Calculated properties

Calculations on NiV₄ (C2/m, No. 12) (ε_biax = +3% in the (001) plane) with HSE06 yield a N(E) within ~0.2 eV of EF of 0.645 states/eV per atom, a total energy per atom referenced to zero strain of 22.29 meV per atom and a mean in-plane stress σ∥ (positive = tensile) of 9.736 GPa.
Calculations on Ga₄HfPt₂Zr (Amm2, No. 38) (at 12 GPa) with r²SCAN+rVV10 yield a N(E) within ~0.2 eV of EF of 0.306 states/eV per atom.
With r²SCAN+SOC, we obtain for CMo₂N₂Nb₂ (Imm2, No. 44) a N(E) within ~0.2 eV of EF of 0.425 states/eV per atom.
Calculations on tetragonal O₃RuSr (I4/mcm, No. 140) (ε_biax = +0.5% in the (110) plane) with WC yield a N(E) within ~0.2 eV of EF of 0.522 states/eV per atom, a DOS spin polarization near EF of -15.38 % and a largest on-site spin moment of 1.055 μB. In experiments on O3RuSr (Pnma), the ordered moment is 1.4 μB (for Ru, at a low temperature, by neutron diffraction, on a powder).
Calculations on Nb6CN2 (P312) with r²SCAN yield a N(E) within ~0.2 eV of EF of 0.315 states/eV per atom.
With r²SCAN, we obtain for GaAl3N3As (Pm) a N(E) within ~0.2 eV of EF of 0.045 states/eV per atom.
With r²SCAN, we obtain for Pd₃Ti (I4/mmm, No. 139) a N(E) within ~0.2 eV of EF of 0.463 states/eV per atom and a mean Fermi speed of 3.884 10⁵ m/s.
Calculations on CaInGa2 (Cmcm) with r²SCAN yield a N(E) within ~0.2 eV of EF of 0.368 states/eV per atom.
Calculations on Au5InP (P4/mmm) with vdW-DF2 yield a N(E) within ~0.2 eV of EF of 0.414 states/eV per atom.
With rVV10, we obtain for NbPd₂ (Immm, No. 71) (ε_biax = -2% in the (100) plane) a N(E) within ~0.2 eV of EF of 0.651 states/eV per atom, a mean Fermi speed of 4.778 10⁵ m/s, a total energy per atom referenced to zero strain of 12.55 meV per atom and a mean in-plane stress σ∥ (positive = tensile) of -5.964 GPa.
Calculations on FeTa₃ (P4/mmm, No. 123) with r²SCAN yield a N(E) within ~0.2 eV of EF of 0.703 states/eV per atom, a mean Fermi speed of 4.934 10⁵ m/s, a DOS spin polarization near EF of 22.65 % and a largest on-site spin moment of 1.642 μB.
Calculations on CuGaNiSr (R3m, No. 160) with r²SCAN-L yield a N(E) within ~0.2 eV of EF of 0.538 states/eV per atom and a mean Fermi speed of 5.550 10⁵ m/s.
Calculations on LiPd₂Sn (Fm-3m, No. 225) with WC yield a N(E) within ~0.2 eV of EF of 0.403 states/eV per atom and a mean Fermi speed of 8.595 10⁵ m/s.
With revTPSS, we obtain for AgY₂ (P4/mmm, No. 123) (lattice parameters set to MgY₂ values) a N(E) within ~0.2 eV of EF of 1.259 states/eV per atom.
Calculations on L12 AuNi₃ with r²SCAN+rVV10 yield a N(E) within ~0.2 eV of EF of 1.375 states/eV per atom, a mean Fermi speed of 2.581 10⁵ m/s, a DOS spin polarization near EF of -78.86 % and a largest on-site spin moment of 0.702 μB.
With SCAN+rVV10, we obtain for Al₃GaN₂Sb₂ (P-4m2, No. 115) a N(E) within ~0.2 eV of EF of 0.205 states/eV per atom.